DFT results

NiP₄ (P2₁/c) | DFT-r2SCAN | calculated band gap 0.00 eV
Sr₂Fe₂O₅ (Fmmm) | DFT-HSE06 | calculated band gap 3.18 eV [experimental value: Sr2Fe2O5 (Ima2): band gap 2.0 eV (film, optical transmission edge)]
lead(II,IV) oxide (Pbam) | G0W0 with spin-orbit coupling | calculated band gap 2.10 eV [experimental value: Pb3O4 (red lead, P42/mbc): band gap 2.14 eV]
cubic distrontium silicide | DFT-HSE06 | calculated band gap 0.77 eV
RbLiTe (P4/nmm) | r2SCAN+rVV10 | calculated band gap 2.86 eV
Ni₃In₇ (Im3̄m) | DFT-HSE06 | calculated band gap 0.00 eV
chalcopyrite BeGeP₂ | G0W0 with spin-orbit coupling | calculated band gap 1.78 eV
SbSe₂ (C2/m) | DFT-HSE06 | calculated band gap 0.99 eV
GeSbSe (C2/m) | r2SCAN+rVV10 | calculated band gap 0.21 eV
Ba₃(BO₃)As (P6₃/mmc) | DFT-HSE06 | calculated band gap 2.29 eV
GeV4Se4S4 (F-43m) | DFT-HSE06 | calculated band gap 0.74 eV
Lu2V2O7 (C2/m) | DFT-HSE06 | calculated band gap 1.19 eV
SnGe₂O₆ (C2/c) | DFT-HSE06 | calculated band gap 4.22 eV
Ag₂HgGeSe₄ (I4̄) | DFT-HSE06 | calculated band gap 0.81 eV
Li₂CuW₂O₈ (P1̄) | DFT-HSE06 | calculated band gap 3.71 eV
NaIrS₂ (R3̄m) | DFT-HSE06 | calculated band gap 2.16 eV